DFT results

According to HSE06+D3(BJ), the (100) surface of SnSiO4 in Pmn21 (4.5 Å film) (remark: doubtful: the cell's symmetry or starting geometry may have kept it from a lower structure) has an ionization energy of 7.62 eV. At the PW91 level, the monoclinic ScIn2Cu3O6 (010) surface in C2/m, #12 (film 14.8 angstroms in thickness) shows an ionization energy of 4.40 eV. At the rSCAN level, a sheet of Cu2WS2Se2 in P2 (1 layer) shows an ionization energy of 5.67 eV. At the GGA-PBE level, the zinc-blende ZnO (110) surface (film 9.8 angstroms in thickness) shows an ionization energy of 5.99 eV. Experimentally, ZnO (P63mc) has an ionisation energy of 7.82 eV (photoemission threshold). According to GGA-PBEsol, the rhombohedral InGaAsSb (11-20) surface in R3m, #160 (film 4.3 angstroms in thickness) has an ionization energy of 5.06 eV. At the r²SCAN+rVV10 level, the zinc-blende indium antimonide (110) surface in F-43m, #216 (film 7.0 angstroms in thickness) shows an ionization energy of 4.83 eV. When it is measured, the ionisation energy is 4.77 eV (single crystal, (110) face, 300 K, p-type, 5e14 cm-3, photoelectric emission). According to GGA-PBEsol, the (100) surface of stishovite (SiO2) in P42/mnm (12.6 Å film) has an ionization energy of 8.59 eV. In experiments on SiO2 (amorphous), the ionisation energy is 9.4 eV. According to DFT-LDA, the (001) surface of diamond cubic Si in Fd-3m (9.6 Å film, hydrogen-capped) has an ionization energy of 5.17 eV. According to GGA-PBEsol, the (11-20) surface of SrCaCu2Sb2 in P-3m1 (6.8 Å film) has an ionization energy of 4.03 eV. According to optB86b-vdW, a 2D form of monoclinic HfS3 (hafnium trisulfide) in P21/m, #11 (2 ML) has an ionization energy of 6.03 eV. At the GGA-PBEsol level, a 2D form of orthorhombic In2Te5 (diindium pentatelluride) in Cmc21, #36 (layer number N = 1) shows an ionization energy of 5.00 eV. At the PBE0@PBE level, the monoclinic In2AlP2As (010) surface in Cm, #8 (film 6.2 angstroms in thickness) shows an ionization energy of 6.06 eV. According to HSE, the trigonal SrAlSnH (11-20) surface in P3m1, #156 (film 6.7 angstroms in thickness) has an ionization energy of 4.13 eV. At the revPBE+D3 level, the zinc-blende cadmium telluride (110) surface in F-43m, #216 (film 11.3 angstroms in thickness) shows an ionization energy of 5.10 eV. In experiments on it, the ionisation energy is 5.8 eV ((110) face). According to rev-vdW-DF2, a 2D form of monoclinic In4TeSeS2 in Cm, #8 (layer number N = 1) (remark: doubtful) has an ionization energy of 5.76 eV. At the GGA-PBE level, the Li_Ge defect in a sheet of GeTiO3 (substituted fraction x = 1/6) (remark: doubtful) shows an ionization energy of 5.46 eV.